Calculations on Pb1 Pt6 Si2 in P-62m, No. 189 (lattice fixed to that of Pt6GeSi2) with DFT-PBEsol yield an average nearest-neighbor distance of 2.439 Å and an avg. NN distance at the Pb site (9 neighbors) of 2.643 Å. Calculations on Al1 N3 Sc1 Y1 in Amm2, No. 38 with DFT-r2SCAN yield a calculated VBM–CBM gap of 0.8 eV. Calculations on In1 O2 Ta1 in R-3m, No. 166 (under an applied pressure of 15 GPa) with DFT-PBEsol yield a lattice parameter a of 2.865 Å, a c lattice constant of 20.84 Å, a density of 11.02 g/cc, an average nearest-neighbor distance of 2.260 Å, a minimum first-shell distance around In of 2.735 Å and a d_max from In to its first coordination shell of 2.865 Å. Calculations on Ge1 O4 Si1 in F-43m, No. 216 with DFT-PBEsol yield a calculated smallest direct gap of 4.277 eV. Calculations on Ag1 Fe1 O2 in R-3m, No. 166 (uniaxially strained by +4.5% along [1-100], zero transverse strain) with DFT-PBEsol yield a total magnetic moment per atom of 0.3 μB/atom. With PET-OMat-S (machine-learned potential), we obtain for fcc Co an atomic volume of 11 Å³ per atom. In experiments on Co (Fm-3m), the volume is 11.13 Å³/atom (291 K, diffraction). With DFT (LDA), we obtain for CuAu-ordered Ga2PAs in P-4m2 an atomic volume of 21 Å³ per atom. With DFT-PBE, we obtain for Pd3 Sb1 in I-4, No. 82 a calculated VBM–CBM gap of 0.0 eV. Calculations on La2BiAlO6 in C2/m with DFT-PBE yield an electron band mass of 1.19 m_0. Calculations on spinel Y2CaS4 with LAK (remark: doubtful: it includes the strain energy of another functional's geometry) yield an enthalpy of formation of -2.4 eV per atom. Calculations on S2 Se1 Zn3 in Imm2, No. 44 with DFT-PBEsol (remark: without LO-TO splitting) yield a top zone-centre optical mode of 325 cm^-1. Calculations on Bi1 Li1 Pt1 Rh1 in F-43m, No. 216 (under an applied pressure of 9 GPa) with rSCAN yield an average vF of 3.503 10⁵ m/s. Calculations on Zn4S3O in P3m1 (-1% biaxial strain in the (0001) plane) with MACE-MPA-0 (machine-learned potential) yield a strain energy per atom of 1.670 meV per atom and a ⟨σ∥⟩ (tension positive) of -1.497 GPa. With revPBE, we obtain for osbornite (TiN) (-1.5% equibiaxial strain in (001)) a lowest zone-center optical phonon frequency (negative if imaginary) of 465.2 cm^-1. Calculations on Co1 Cu1 in Pmm2, No. 25 (-0.75% equibiaxial strain in (001)) with DFT-PBEsol yield a lattice parameter a of 2.454 Å, a b of 3.525 Å, a c lattice constant of 7.523 Å, a density of 9.374 g/cc, an average nearest-neighbor distance of 2.446 Å and a minimum first-shell distance around Cu of 2.438 Å. Calculations on Mo1 Se4 W1 in P-6m2, No. 187 (+2% equibiaxial strain in (0001)) with PBE+D3(BJ) yield a hole effective mass (harmonic mean over directions) of 0.772 m_0, a strain energy per atom of 10.50 meV per atom and a ⟨σ∥⟩ (tension positive) of 4.214 GPa.